Simulation summary

Task: estimate the HSE06+D3(BJ) result for α-oxygen (O) (initially C2/m).
Answer: highest spin moment of any atom 0.830 μB

Task: estimate the r²SCAN+SOC result for ZrRuSi [P21/m] (remark: doubtful: it includes the strain energy of another functional's geometry).
Answer: total-energy difference E − E_P-62m 61.21 meV/atom

Q: What does DFT-r2SCAN give for rhombohedral BaFeNiP2O8 [R3, No. 146]?
A: The ΔEf is -2.39 eV/atom.

Q: What does GW (G₀W₀@r²SCAN) give for C7H7NO3S [P-1]?
A: The theoretical minimum direct band gap is 4.600 eV.

Task: estimate the DFT-PBEsol result for tetragonal Nb2Fe3Al [P4/mmm, No. 123].
Answer: calculated density 8.045 g/cm³, average nearest-neighbor distance ⟨dNN⟩ 2.559 Å, unit cell dimension a 2.978 Å, cell parameter along the c axis 8.851 Å and average of the 8 shortest interatomic distances from the Nb site 2.582 Å

Task: estimate the PET-OMat-S (machine-learned potential) result for tetragonal Y2Ni4AlSi3 [P-4m2, No. 115] ((001)-plane biaxial strain: +0.8%).
Answer: mean atomic volume 15.3 Å³ per atom

Q: What does DFT-PBEsol give for orthorhombic Li7Cu [Cmmm, No. 65] (lattice parameters set to Ag7Cu values)?
A: The Debye temperature from elastic constants is 293.0 K.

Q: What does DFT-PBEsol give for orthorhombic KNbO3 (+4.5% shear, axes [001] and [100])?
A: The strain-induced change in total energy is 6.728 meV/atom and the shear stress is 3.805 GPa.

Task: estimate the DFT-HSE06 result for tetragonal TaPt6Sn [P4/mmm, No. 123] (lattice parameters set to TaPt6Ga values).
Answer: average DOS within approximately ±0.2 eV of the Fermi level 0.364 states/eV per atom, G_VRH 107.3 GPa, E_Hill 288.4 GPa, elastic modulus C11 432.4 GPa, elastic modulus C12 240.0 GPa and elastic modulus C13 249.4 GPa

Task: estimate the DFT-r2SCAN result for orthorhombic SiNiGe [Pnma, No. 62].
Answer: average DOS within approximately ±0.4 eV of the Fermi level 0.315 states/eV per atom

As measured, C3H6NSb (C2/c) has a volume of 12.48 Å³/atom (173 K, diffraction).
Q: What does rVV10 give for monoclinic C3H6NSb [C2/c, No. 15]?
A: The mean atomic volume is 11.8 Å³ per atom.

Task: estimate the DFT-HSE06 result for cubic NaTlMnH6 [F-43m, No. 216] (remark: not the ground state).
Answer: theoretical Eg 1.59 eV

Task: estimate the DFT-PBEsol result for tetragonal PdPt4Ni3 [I4/mmm, No. 139].
Answer: mean atomic volume 13.3 Å³ per atom

Q: What does PET-MAD-S 1.6 (machine-learned potential) give for cubic NbW2 [Fd-3m, No. 227]?
A: The mean atomic volume is 17.3 Å³ per atom.

Q: What does DFT-r2SCAN give for rhombohedral La4Ti3O12 [R-3, No. 148] (+1.8% shear, axes [11-20] and [1-100])?
A: The average nearest-neighbor distance ⟨dNN⟩ is 2.021 Å, the min. La–1NN distance is 2.417 Å and the d_max from La to its first coordination shell is 2.833 Å.

Task: estimate the DFT (LDA) result for FeN3O3Br [P63mc] (at 3 GPa).
Answer: theoretical Eg 1.02 eV

Experimentally, ZnP2 (P41212) at ambient pressure has a band gap of 2.18 eV (single crystal, 293 K).
Q: What does DFT-r2SCAN give for ZnP2 [Pna21] (at 20 GPa)?
A: The theoretical Eg is 1.41 eV.

Q: What does SevenNet-0 (machine-learned potential) give for orthorhombic Ni5Ag3 [Cmmm, No. 65]?
A: The G_VRH is 37.20 GPa, the E_Hill is 103.2 GPa, the Poisson's ratio (Hill) is 0.387, the vL (polycrystal) is 4.592 km/s, the polycrystalline transverse sound velocity is 1.971 km/s and the Debye temperature from elastic constants is 279.4 K.

Task: estimate the mTASK result for orthorhombic MgZn5S6 [C222, No. 21].
Answer: effective mass of electrons 0.26 m₀

Task: estimate the DFT-PBEsol result for trigonal RaBi2O6 [P-31m, No. 162] (remark: doubtful).
Answer: hole conductivity effective mass (directional harmonic mean) 1.881 m₀

Q: What does PET-OMat-S (machine-learned potential) give for tetragonal HfZr4Zn [P4/mmm, No. 123]?
A: The G_VRH is 39.44 GPa, the E_Hill is 103.3 GPa, the elastic modulus C11 is 138.8 GPa, the elastic modulus C12 is 55.74 GPa, the elastic modulus C13 is 75.79 GPa and the elastic modulus C33 is 122.0 GPa.

Task: estimate the DFT-HSE06 result for hexagonal Hf4GaC2Te [P-6m2, No. 187].
Answer: average DOS within approximately ±0.2 eV of the Fermi level 0.168 states/eV per atom

Task: estimate the DFT-HSE06 result for orthorhombic HfTiTl4Al6 [Pmm2, No. 25].
Answer: average DOS within approximately ±0.4 eV of the Fermi level 0.361 states/eV per atom

Task: estimate the DFT-HSE06 result for hexagonal ScV2B6 [P6/mmm, No. 191] (P6/mmm atomic arrangement with 42% mixed pairs) (remark: doubtful: it includes the strain energy of another functional's geometry).
Answer: ΔEf -0.86 eV/atom

Task: estimate the PET-MAD-S 1.6 (machine-learned potential) result for L10 NbIr ((100) plane strained biaxially by -2.4%, remaining dimensions unchanged).
Answer: strain-induced change in total energy 30.74 meV/atom and mean in-plane normal stress in the tension-positive convention -13.32 GPa

Q: What does r²SCAN+SOC give for trigonal WCrSi4C6 [P3m1, No. 156] ((0001)-plane biaxial strain: +2.4%)?
A: The theoretical Eg is 0.00 eV.

Task: estimate the r²SCAN+rVV10+SOC result for orthorhombic NbCu6Al5 [Cmmm, No. 65].
Answer: theoretical Eg 0.00 eV

Q: What does MACE-MPA-0+D3(BJ) (machine-learned potential) give for orthorhombic ScTiO3 [Pmn21, No. 31]?
A: The ΔEf is -3.33 eV/atom.

Task: estimate the RPA@r²SCAN result for orthorhombic TiNb3C4 [Pmm2, No. 25].
Answer: ΔEf -0.30 eV/atom

Q: What does DFT-r2SCAN give for tetragonal Co4Zn3Sn [I4/mmm, No. 139]?
A: The average DOS within approximately ±0.2 eV of the Fermi level is 0.499 states/eV per atom.

Q: What does DFT-r2SCAN give for tetragonal SrAs4O6Br2 [I4/mmm, No. 139] (remark: doubtful: it includes the strain energy of another functional's geometry)?
A: The ΔEf is -1.16 eV/atom.

Task: estimate the MACE-MPA-0 (machine-learned potential) result for ScTiP2 [R-3m] (on the lattice of ScHfP2).
Answer: G_VRH 68.42 GPa, E_Hill 155.6 GPa, elastic modulus C11 153.0 GPa, elastic modulus C12 19.66 GPa, elastic modulus C13 35.18 GPa and elastic modulus C33 157.9 GPa